Calculated properties

When the (001) surface of Fe6Co (I4/mmm) (9.8 Å film) is calculated with PBEsol+SOC, the DOS near EF (about ±0.2 eV) is 0.872 states/eV per atom, the largest local magnetic moment (spin contribution) is 2.888 μB and the maximum absolute local orbital moment is 0.078 μB.
When the Tl₃Ca(111) surface (Pm3̄m, #221) (film thickness 5.5 Å) is calculated with r2SCAN (remark: doubtful), the DOS near EF (about ±0.2 eV) is 0.459 states/eV per atom.
We ran HSE06 on the ordered Sc₀.₅Ga₀.₂₅Al₀.₂₅N(010) surface (C2/m, #12) (film thickness 4.6 Å) and found that its avg. NN distance rNN is 1.974 angstrom, its extent of the slab's atomic coordinates along the surface normal is 3.108 angstrom and its minimum distance between any two atoms is 1.854 angstrom.
We ran HSEsol on Mo incorporated on the Cu sublattice in 3R beta-CuCNS (on 1 of 8 sublattice sites) and found that its total spin moment ms of the cell is 1 μB and its largest local magnetic moment (spin contribution) is 0.414 μB.
When ordered CsK₀.₅Rb₀.₅TeSe₂ (Cm, #8) is calculated with LDA, the effective mass of electrons is 0.60 m0.
We ran PBEsol on Cu substituting for Zn in Rb4CdZnSn2 (C2/m) (1 in 4) and found that its energy of substitution is 0.90 eV.
We ran PBEsol on Zn incorporated on the Mg sublattice in PtMgO₃ (R3c, #161) (on 1 of 8 sublattice sites) and found that its strong-absorption onset (α = 10 μm⁻¹) is 1.860 eV, its reflectivity at 589 nm is 41.33 %, its n(589 nm) is 4.186, its n(193 nm) is 1.236 and its 193 nm extinction coefficient is 1.077.
We ran HSE06 on La incorporated on the Sr sublattice (14-fold site) in Mg₂Sr₃ (P4/mbm, #127) (on 1 of 24 sublattice sites) and found that its DOS near EF (about ±0.4 eV) is 0.881 states/eV per atom.
When Cu₃NiSc₄ (P4/mmm, #123) is calculated with PET-OMat-S (machine-learned potential), the Voigt–Reuss–Hill shear modulus is 35.73 GPa, the Young's modulus E in the Hill approximation is 94.82 GPa, the elastic modulus C11 is 123.9 GPa, the elastic modulus C12 is 74.69 GPa, the elastic modulus C13 is 76.13 GPa and the elastic modulus C33 is 119.9 GPa.
We ran HSE06 on a thin film exposing the (110) face of ordered Ta₀.₅Nb₀.₅W₀.₅Mo₀.₅ (thickness ≈ 9 Å, Cu substituted for the outermost Mo) and found that its calculated band gap is 0.00 eV.
When C substituting for N (site 2 of 2) in Hf4CrN3 (P63/mmc) (5.56% C) is calculated with PBEsol+DMFT, the maximum long-time d-shell magnetic moment in the paramagnetic phase is 3.165 μB and the instantaneous d-shell moment (maximum over sites) is 3.544 μB.
We ran r2SCAN+SOC on Ir₈Mo (I4/mmm, #139) and found that its DOS near EF (about ±0.2 eV) is 0.744 states/eV per atom.
When a neutral vacant In site (site 1 of 3) in AlIn₅As₆ (P1̄, #2) (36-atom simulation cell) is calculated with r2SCAN, the DOS near EF (about ±0.4 eV) is 0.353 states/eV per atom.
We ran PBEsol on a neutral Mg interstitial in Ti6Rh7Al16 (Fm-3m) (29-atom cell, from the pure elements) and found that its E_f is -0.16 eV.
We ran r2SCAN on Zr2Ti2VN5 (I4mm) and found that its average volume per atom is 10.5 Å³ per atom.
We ran HSE12 on the PdTa₂(100) surface (Fmmm, #69) (film thickness 12.7 Å) and found that its workfunction is 3.86 eV.
When the ZnRuLa(101̄0) surface (P6̄2m, #189) (film thickness 12.0 Å) is calculated with PBEsol, the DOS near EF (about ±0.2 eV) is 0.574 states/eV per atom.
We ran rev-vdW-DF2 on ordered Ga₀.₅Al₀.₂₅In₀.₂₅Se₀.₅S₀.₅ (Cm, #8) and found that its lattice constant a is 6.530 angstrom, its lattice parameter b is 3.774 angstrom, its length of lattice vector c is 15.92 angstrom, its ρ is 4.261 g cm⁻³, its avg. NN distance rNN is 2.465 angstrom and its mean Se–neighbor distance (3 nearest neighbors) is 2.483 angstrom.
We ran HSE06 on the ZnAu₄LaMg₂(112̄0) surface (R3̄m, #166) (film thickness 9.0 Å) and found that its calculated band gap is 0.00 eV.
When a sheet of Hf2SSe3 (Pmn21) (1 layer) is calculated with HISS, the calculated lowest direct bandgap is 1.771 eV and the harmonic average of the effective mass of holes over crystal directions is 0.211 m0. As measured, bulk Hf2SSe3 (alloy, P-3m1) has a band gap of 1.35 eV (300 K, optical absorption edge).
We ran r2SCAN on As incorporated on the Sb sublattice in Sc₄Ge₂Sb (I4̄2d, #122) (on 1 of 4 sublattice sites) and found that its lattice constant a is 8.399 angstrom, its length of lattice vector c is 8.286 angstrom, its average nearest-neighbor distance at the 8-coordinate dopant site is 2.875 angstrom and its ΔV_atom/V_atom is -1.599 %.
When IrRu₅W₂ (I4/mmm, #139) is calculated with HSE06, the DOS near EF (about ±0.4 eV) is 0.593 states/eV per atom.
When MnK₂GeF₆ (R3̄, #148) is calculated with PBEsol, the average volume per atom is 15.4 Å³ per atom.
When the (0001) surface of η-TiNi3 (P63/mmc) (10.3 Å film) is calculated with r2SCAN, the surface energy per unit area is 2.38 J/m².